Computed values

As measured, unstrained TaLiO3 (trigonal, R3c) has a thermal conductivity of 4.4 W/(m K). DFT (PBEsol) predicts that LiNbO3-type TaLiO3 (uniaxial strain ∥ [0001]: +3%) (remark: doubtful) has a lattice thermal conductivity along the c axis at 300 K of 6.818 W/(m K).
Experimentally, In0.25Ga0.75N (alloy, P63mc) has a thermal conductivity of 2.8 W/(m K) (film, 608 nm, 295 K, time-domain thermoreflectance). r2SCAN meta-GGA gives ordered In0.25Ga0.75N [P3m1] (remark: doubtful) a lattice thermal conductivity along the c axis at 300 K of 57.26 W/(m K).
rev-vdW-DF2 predicts that AsSCl [P3m1] (remark: doubtful) has a lattice thermal conductivity along the c axis at 300 K of 1.242 W/(m K).
r2SCAN meta-GGA gives Cd3Be3S5Se [P3m1] (remark: doubtful) a lattice thermal conductivity along the c axis at 300 K of 1.677 W/(m K).
r2SCAN meta-GGA gives ordered Mg0.5Zn0.5O [I41/amd] (remark: doubtful: two programs disagree under PBEsol) a lattice thermal conductivity along the c axis at 300 K of 14.86 W/(m K).
DFT (PBEsol) gives Zr3N4 [R-3m] (remark: doubtful) a lattice thermal conductivity along the c axis at 300 K of 7.409 W/(m K).
Experimentally, In0.2Ga0.8N (alloy, P63mc) has a thermal conductivity of 4.7 W/(m K) (film, doped, 125 nm, along c, 295 K, time-domain thermoreflectance). r2SCAN meta-GGA predicts that ordered In0.2Ga0.8N [R3m] (remark: doubtful) has a lattice thermal conductivity along the c axis at 300 K of 44.08 W/(m K).
r2SCAN meta-GGA predicts that Cd2Zn2S3Te [P3m1] (remark: doubtful) has a lattice thermal conductivity along the c axis at 300 K of 2.404 W/(m K).
DFT (PBEsol) predicts that ordered Hg0.5Zn0.5Te [I-42d] (remark: doubtful) has a lattice thermal conductivity along the c axis at 300 K of 2.073 W/(m K).
r2SCAN meta-GGA gives Cd5SSe3Te [R3m] (remark: doubtful) a lattice thermal conductivity along the c axis at 300 K of 4.198 W/(m K).
DFT (PBEsol) predicts that Al3PAs2 [I-4m2] (at 3 GPa) (remark: doubtful: two programs disagree under PBEsol) has a lattice thermal conductivity along the c axis at 300 K of 37.09 W/(m K).
r2SCAN meta-GGA gives GaGeO3 [P-31m] (remark: doubtful) a lattice thermal conductivity along the c axis at 300 K of 22.41 W/(m K).
r2SCAN meta-GGA gives CdMg2O3 [P-3m1] (remark: doubtful) a lattice thermal conductivity along the c axis at 300 K of 8.459 W/(m K).